DFT results

According to RPA@r²SCAN, cubic Cs1 La1 Na1 O6 Ru1 in F4̄3m has a ΔHf of -1.68 eV/atom.
According to PBE0, Ag3P11 in Cm (-1.5% biaxial strain in the (001) plane) has a calculated energy gap of 2.13 eV.
At the r²SCAN+rVV10 level, orthorhombic copper molybdenum selenide Cu₂MoSe₄ in Ama2 shows a N(E) within ~0.4 eV of EF of 0.483 states/eV per atom and a ΔE vs. I4̄2m order of 217.4 meV/atom.
At the DFT-HSE06 level, gamma-Fe (-1.5% uniaxial strain along [110]) shows a net magnetization of 2.95 μ_B/atom. In the lab, Fe (fcc, Fm-3m) shows a saturation moment per atom of 2.5 μB (film, metastable fcc, epitaxial, high-spin, lattice constant 3.65 A).
At the DFT-r2SCAN level, orthorhombic zirconium cobalt germanide Zr₃Co₄Ge₄ in Immm shows a crystallographic density Dx of 8.178 g/cm3, an average nearest-neighbour interatomic distance of 2.482 angstrom, a lattice parameter a of 3.827 angstrom, a cell parameter along the b axis of 6.583 angstrom, a c-axis length of 12.89 angstrom and an average nearest-neighbor distance at the 10-coordinate Co site of 2.613 angstrom.
At the DFT (LDA) level, orthorhombic BaIrIn₂ intermetallic in Cmcm (at 3 GPa) shows a mean atomic volume of 23.2 Å³/atom. When BaIrIn2 (Cmcm) at ambient pressure is measured, the volume is 25.71 Å³/atom (diffraction).
According to DFT-PBEsol, tetragonal tin zinc selenide SnZn₄Se₅ in I4̄m2 has an effective mass of electrons of 0.39 m_e.
According to DFT-r2SCAN, rhombohedral C2 Ge5 Pb3 Si4 in R3m has a mean atomic volume of 21.9 Å³/atom.